Calculated properties

Task: estimate the DD-r²SCANH result for chalcopyrite silver gallium selenide (+2.4% uniaxial strain along [110], other dimensions held).
Answer: calculated lowest direct bandgap 1.507 eV
Experiment gives unstrained AgGaSe2 (chalcopyrite, I-42d) a band gap of 1.83 eV (300 K).

Q: What does M06-SX give for rhombohedral barium bismuthate (+1.6% uniaxial strain along [0001])?
A: The calculated lowest direct bandgap is 2.566 eV, the energy relative to the unstrained structure is 1.610 meV/atom and the stress along the uniaxial loading direction (positive for tension) is 2.081 GPa.

Q: What does HSE06 give for ScAgMo2O8 (scandium silver molybdenum oxide) (I-4m2, no. 119) (at 7.5 GPa)?
A: The calculated lowest direct bandgap is 2.203 eV.

Task: estimate the r²SCANh result for MgCd2S3 (magnesium cadmium sulfide) (P-3m1, no. 164) (-1% biaxial strain in the (0001) plane).
Answer: calculated lowest direct bandgap 2.595 eV

Task: estimate the HSE06 result for γ-magnesium orthosilicate.
Answer: calculated lowest direct bandgap 7.035 eV
Measurements on Mg2SiO4 (forsterite, Pnma) find a band gap of 8.8 eV (298 K, approximate value).

Task: estimate the HSE06 result for KInCl4 (I-4) (remark: doubtful: it relaxed to a cell whose proportions differ from the given one's by over 8%).
Answer: calculated lowest direct bandgap 5.352 eV

Q: What does HSE06 give for AgCuGa2Se4 (silver copper gallium selenide) (I-4, no. 82) (at 6 GPa)?
A: The calculated lowest direct bandgap is 1.608 eV.

Task: estimate the r2SCAN result for KAgC2 (potassium silver carbide) (P4/mmm, no. 123) (-0.75% biaxial strain in the (110) plane).
Answer: calculated lowest direct bandgap 2.725 eV

Q: What does HISS give for InAl3AsBi3 (Amm2, no. 38)?
A: The calculated lowest direct bandgap is 0.460 eV.

Task: estimate the HSE06 result for ordered AuGaS1.5Se0.5 (C2, no. 5).
Answer: calculated lowest direct bandgap 1.796 eV

Q: What does RS-DDH give for AlB2N3 (Cm, no. 8) (at 2.5 GPa)?
A: The calculated lowest direct bandgap is 4.991 eV.

Task: estimate the HSE06 result for GaLiSTe (Cc, no. 9).
Answer: calculated lowest direct bandgap 3.049 eV

Q: What does LDA+U give for YHBr2 (P6_3/mmc, no. 194)?
A: The calculated lowest direct bandgap is 3.266 eV.

Q: What does r²SCAN+D4+SOC give for tellurantimony (antimony telluride) (remark: doubtful: the gap is so narrow that the bands may be crossed or inverted)?
A: The calculated lowest direct bandgap is 0.103 eV.

Task: estimate the r²SCAN+D3(BJ) result for ordered Ti0.25Zr0.75S0.25Se1.75 (P3m1, no. 156).
Answer: calculated lowest direct bandgap 0.417 eV

Task: estimate the r2SCAN result for SiO2 (silica) (Cc, no. 9) (-0.8% biaxial strain in the (010) plane).
Answer: calculated lowest direct bandgap 6.383 eV
Experimentally, unstrained SiO2 (P42/mnm) has an optical gap of 8.75 eV (single crystal, 290 K, optical absorption threshold).

Task: estimate the B1WC result for Ga2Se2Te (I4_1md, no. 109).
Answer: calculated lowest direct bandgap 2.635 eV

Task: estimate the DD-RSH-CAM result for GaCdAsSe (R3m, no. 160).
Answer: calculated lowest direct bandgap 1.095 eV

Task: estimate the HSE06 result for SnSb2Te4 (R-3m) (-1.5% uniaxial strain along [1-100], other dimensions held).
Answer: calculated lowest direct bandgap 0.482 eV

Q: What does GW (G0W0 from r²SCAN) give for Ba2CdH6 (barium cadmium hydride) (Fm-3m, no. 225)?
A: The calculated lowest direct bandgap is 3.138 eV.

Q: What does HSE06 give for ordered Ga0.2Al0.8P0.2Sb0.8 (R3m, no. 160) (+3% biaxial strain in the (0001) plane)?
A: The calculated lowest direct bandgap is 0.655 eV.

Q: What does HSE06 give for BeLiVO4 (beryllium lithium vanadium oxide) (I-4, no. 82) (+2.25% biaxial strain in the (100) plane, other dimensions held)?
A: The calculated lowest direct bandgap is 5.275 eV.

Task: estimate the HSE06 result for CuBa4LiC2O10 (I-42m, no. 121) (+1.5% uniaxial strain along [100]).
Answer: calculated lowest direct bandgap 3.444 eV, energy relative to the unstrained structure 1.189 meV/atom and stress along the uniaxial loading direction (positive for tension) 1.782 GPa

Task: estimate the HSE06+D3(BJ) result for TlGaSSe (P63mc) (+3.6% biaxial strain in the (0001) plane, other dimensions held).
Answer: calculated lowest direct bandgap 0.510 eV, energy relative to the unstrained structure 22.71 meV/atom and average in-plane normal stress (+ tensile, − compressive) 3.478 GPa